Ti3WO8 (Immm), +2.4% (001) biaxial strain / r²SCAN / volume: 11 Å³ per atom
α-UH2O4, +3% (100) biaxial strain / SevenNet-l3i5 (machine-learned potential) / volume: 11 Å³ per atom; vs experiment: unstrained UH2O4 (Pbca): volume 12.59 Å³/atom (diffraction)